With HSE06@PBE, we obtain for antimony(III) iodide (R3̄, No. 148) (in the unit cell of AsI₃) a computed minimum direct energy gap of 2.648 eV. Experimentally, unstrained SbI3 (R-3) has a band gap of 2.3 eV.
Calculations on Al1 Ga1 O3 (R32, No. 155) (-3.6% (112̄0) biaxial strain) with HSE06@PBE yield a computed minimum direct energy gap of 6.195 eV. Experimentally, Al1 Ga1 O3 (alloy, R-3c) has a band gap of 6.45 eV (film, XPS energy-loss onset).
With r2SCAN+rVV10, we obtain for Al2 Hf1 Mg1 O6 (P4/mmm, No. 123) a computed minimum direct energy gap of 3.684 eV.
With GW (G0W0@PBE), we obtain for cubic cadmium(II) selenide (F4̄3m, No. 216) (2 GPa) a computed minimum direct energy gap of 1.362 eV. In experiments on CdSe (zincblende, F-43m) at ambient pressure, the band gap is 1.7 eV (300 K).
Calculations on O5 Ti1 W1 (I4mm, No. 107) with DFT (LDA) yield a computed minimum direct energy gap of 0.648 eV.
Calculations on As1 Ga2 P1 (P3m1, No. 156) (+0.8% strain applied along the [0001] axis) with DFT (PBEsol) yield a computed minimum direct energy gap of 0.703 eV. In experiments on GaP0.5As0.5 (alloy, F-43m), the smallest direct gap is 2.04 eV (polycrystal, 1e+17 carriers per cm³, 300 K, electroreflectance).
Calculations on Ga1 In1 S1 Se1 (P3m1, No. 156) with hybrid DFT (HSE06) yield a computed minimum direct energy gap of 1.449 eV.
Calculations on Al3 As4 In1 (P4̄3m, No. 215) with DFT (PBE) yield a computed minimum direct energy gap of 1.148 eV.
Calculations on HfTi2SiO8 (Pm) (+3% uniaxial strain along [010]) with PBE0 yield a computed minimum direct energy gap of 4.145 eV.
With LAK, we obtain for GaAlAsSb (P3m1) (remark: doubtful: the gap is so narrow that the bands may be crossed or inverted) a computed minimum direct energy gap of 0.132 eV.
Calculations on C5 Si3 Ti2 (P3m1, No. 156) (+1% strain applied along the [0001] axis) with DFT (PBEsol) yield a computed minimum direct energy gap of 1.164 eV.
Calculations on an ultrathin sheet of arsenious sulfide with rSCAN yield a computed minimum direct energy gap of 2.511 eV.
With GW (G0W0@PBE), we obtain for Al2 Ga1 In1 O6 (R3, No. 146) a computed minimum direct energy gap of 5.418 eV.
Calculations on Pd1 Pt1 S1 Se3 (P2₁, No. 4) (-1.5% strain applied along the [010] axis) with rev-vdW-DF2 yield a computed minimum direct energy gap of 0.786 eV.
Calculations on Bi1 S3 Sb1 (C2/m, No. 12) with hybrid DFT (HSE06) yield a computed minimum direct energy gap of 0.676 eV.
Calculations on Al8 As1 P7 (Cm, No. 8) (+2% (010) biaxial strain) with HSE06@PBE yield a computed minimum direct energy gap of 1.074 eV.